compound, symmetry, case, method, computed E_gap [eV], lab value
ZrSnSSe3, -, "two-dimensional crystal, uniaxially strained in-plane by +2%, normal to a shortest lattice vector, remaining dimensions unchanged", r2SCAN meta-GGA, 0.39, -
C20H8Cl4N2, P21/c, at p = 4 GPa, HISS, 0.76, -
Hf4Si5Ge3, Cm, -, HSE06 hybrid DFT, 0.00, -
tetragonal scheelite BiVO4, -, -, HSE06 hybrid DFT, 3.41, -
RaAg2SiS4, I222, "+3.6% shear, axes [010] and [001]", GGA-PBEsol, 0.92, -
La2CdSi2, C2/m, -, vdW-DF-cx, 0.00, -
LaIrPb2, Cmcm, -, HSE06 hybrid DFT, 0.00, -
MgCu2SiSSe3, Cm, +1.6% biaxial strain in the (001) plane, DD-r²SCANH, 2.40, -
AgSbS2, Pnma, -, LAK, 1.82, "AgSbS2 (miargyrite, monoclinic, Cc): band gap 1.72 eV (powder, diffuse reflectance spectroscopy)"
MgCu7S5Se3, P3m1, -, GGA-PBEsol, 0.00, -
HgCdSeTe, P3m1, -, PBEsol0, 0.87, -
Hg2Cd4S3Se3, P3m1, at 1 GPa, HSE06 hybrid DFT, 1.01, -